Simulation summary

| crystal | symmetry | functional | theoretical E_gap [eV] | lab value |
|---|---|---|---|---|
| NiBiAs | Pmn21 | hybrid DFT (HSE06) | 0.00 | - |
| Fe₅Ga₂Si | #139 | DFT (r2SCAN) | 0.00 | - |
| Zn₃I₂Cl₄ | #115 | hybrid DFT (HSE06) | 2.78 | - |
| BaPd₂As₂ | #129 | hybrid DFT (HSE06) | 0.00 | BaPd2As2 (P4/mmm): band gap 0 eV (a metal, no gap) |
| C12H16N2O4 | P-1 | hybrid DFT (HSE06) | 2.59 | - |
| CsAuSiH₆ | #1 | hybrid DFT (HSE06) | 4.84 | - |
| Ba₂CuO₂Br | #166 | hybrid DFT (HSE06) | 3.82 | - |
| Na₂Sr₃CeO₆ | #12 | DFT (r2SCAN) | 2.57 | - |